First-principles data

When monoclinic MnCoPt2Ni2 [#3] is calculated with r²SCAN (remark: doubtful: it includes the strain energy of another functional's geometry), the E_form is -0.14 eV atom⁻¹.
We ran r²SCAN+D3(BJ) on orthorhombic AtIBr2 [#36] (under an applied pressure of 2 GPa) and found that its mean atomic volume is 34.4 Å³/atom.
When 1T-VS2 [#164] (under an applied pressure of 3 GPa) is calculated with rev-vdW-DF2, the DOS near EF (about ±0.2 eV) is 0.694 states/eV per atom and the mean Fermi speed is 3.375 10⁵ m/s.
When LiNiGa6 [P4/mmm] is calculated with GGA-PBEsol (remark: without LO-TO splitting), the highest-frequency Γ mode without LO–TO splitting is 256 cm⁻¹.
When rhombohedral Zr2SnB [#166] is calculated with HSE06 (remark: doubtful), the mean Fermi speed is 7.009 10⁵ m/s.
We ran r²SCAN+D3(BJ)-ATM on monoclinic C6H9NO4S [#14] (under an applied pressure of 2 GPa) and found that its mean atomic volume is 8.7 Å³/atom. Measurements on C6H9NO4S (P21/c) at ambient pressure find a volume of 9.81 Å³/atom (223 K, diffraction).
When MgCdZn2Se2S2 [Cm] is calculated with GGA-PBEsol, the mean atomic volume is 23.0 Å³/atom.
We ran SevenNet-0 (machine-learned potential) on Ru5Al2 [R-3m] and found that its mean atomic volume is 13.8 Å³/atom.